According to DFT-r2SCAN, YAg<sub>2</sub>Zn<sub>2</sub> (No. 139) has an imaginary part of the interband dielectric function at 3 eV of 4.7 and an imaginary part of the interband dielectric function at 5 eV of 7.5.

According to DFT-r2SCAN, YZrIn<sub>2</sub> (No. 47) has a per-atom electron population of the occupied In(5p) states of 2.2 and a barycentre of the filled part of the In 5p band referenced to the Fermi energy of -2.47 eV.

At the DFT-r2SCAN level, AcAg2 (P6/mmm) shows a ρλ figure of merit along the worst transport axis of 22.1 ×10⁻¹⁶ Ω m².

At the DFT-r2SCAN level, BaZnP<sub>2</sub>O<sub>7</sub> (No. 2) shows a second-order elastic constant C<sub>24</sub> of 1.5 GPa, a second-order elastic constant C<sub>25</sub> of 10.3 GPa, a second-order elastic constant C<sub>26</sub> of -0.6 GPa, a second-order elastic constant C<sub>34</sub> of -0.9 GPa, a second-order elastic constant C<sub>35</sub> of -6.1 GPa and a second-order elastic constant C<sub>36</sub> of 5.2 GPa.

At the DFT-r2SCAN level, Rh2TaSn (I4/mmm) shows an imaginary part of the interband dielectric function at 0.5 eV of 32, an imaginary part of the interband dielectric function at 0.75 eV of 35, an imaginary part of the interband dielectric function at 1 eV of 25, an imaginary part of the interband dielectric function at 1.25 eV of 20, an imaginary part of the interband dielectric function at 1.5 eV of 19 and an imaginary part of the interband dielectric function at 2 eV of 19.

At the r2SCAN+rVV10 level, BaLaAgS<sub>3</sub> (No. 12) shows a barycentre of the filled part of the La 4f band referenced to the valence band edge E<sub>v</sub> of -1.52 eV, a per-atom electron population of the occupied S(3p) states of 5.0 and a barycentre of the filled part of the S 3p band referenced to the valence band edge E<sub>v</sub> of -2.05 eV.

According to DFT-r2SCAN, Hf2RhIr (Pmmn) has an orbital-resolved DOS at E<sub>F</sub> for Hf 5d (eV⁻¹ per Hf atom) of 0.67, an orbital-resolved DOS at E<sub>F</sub> for Rh 4d (eV⁻¹ per Rh atom) of 0.53 and an orbital-resolved DOS at E<sub>F</sub> for Ir 5d (eV⁻¹ per Ir atom) of 0.37.

According to DFT-r2SCAN, Sc3Zn2Si3 (Cmcm) has an unscreened Drude ħω_p of 2.79 eV, a minimum unscreened plasma energy over polarizations of 2.65 eV, a lowest volume plasmon energy E<sub>p</sub> of 15.89 eV, a percentage of solar radiation absorbed by an opaque slab of 46 %, a VLT (10 nm film) of 23 % and a hyperbolic window width of 0.00 eV.

According to DFT-r2SCAN, V<sub>2</sub>RuN (No. 160) has a per-atom electron population of the occupied V(3d) states of 3.7, a barycentre of the filled part of the V 3d band referenced to the Fermi energy of -2.70 eV, a per-atom electron population of the occupied Ru(4d) states of 7.2, a barycentre of the filled part of the Ru 4d band referenced to the Fermi energy of -2.72 eV, a per-atom electron population of the occupied N(2p) states of 4.1 and a barycentre of the filled part of the N 2p band referenced to the Fermi energy of -6.64 eV.

At the r2SCAN+rVV10 level, Cs<sub>2</sub>BaIn<sub>2</sub>I<sub>6</sub> (No. 12) shows an average Bader charge of Cs of 0.83 e, an average Bader charge of Ba of 1.49 e, an average Bader charge of In of 0.56 e and an average Bader charge of I of -0.71 e.

According to DFT-r2SCAN, Ta<sub>4</sub>FeGa (No. 124) has a second-order elastic constant C<sub>11</sub> of 338 GPa, a second-order elastic constant C<sub>12</sub> of 135 GPa, a second-order elastic constant C<sub>13</sub> of 124 GPa, a second-order elastic constant C<sub>33</sub> of 370 GPa, a second-order elastic constant C<sub>44</sub> of 126 GPa and a second-order elastic constant C<sub>66</sub> of 115 GPa.

According to DFT-r2SCAN, FeIr<sub>3</sub>Ga<sub>2</sub> (No. 123) has a magnetic moment on the iron atom of 3.39 μB.

At the r2SCAN+rVV10 shifted to the HSE06 gap level, C<sub>10</sub>H<sub>10</sub>Cl<sub>2</sub> (No. 4) shows an absorption threshold for vertical transitions at α = 1 μm⁻¹ of 4.83 eV, a calculated absorption threshold measured from the band-gap energy of 0.17 eV, an absorption threshold for vertical transitions at α = 10 μm⁻¹ of 4.87 eV, an α<sub>direct</sub> at λ = 589 nm of 0.00 per μm and a maximum theoretical PV efficiency for a 0.5-micrometer-thick absorber (direct absorption only) of 0.0 %.

At the DFT-r2SCAN level, Y3Pd4As4 (Immm) shows a per-atom electron population of the occupied As(4p) states of 3.7 and a barycentre of the filled part of the As 4p band referenced to the Fermi energy of -3.94 eV.

At the DFT-r2SCAN level, YRhSi (No. 14) shows a formation energy from the elements of -1.09 eV per atom.

According to DFT-r2SCAN, 36H-SiC has an atomic volume of 10.3 A^3/atom. In experiments on it, the volume is 10.33 Å³/atom (diffraction).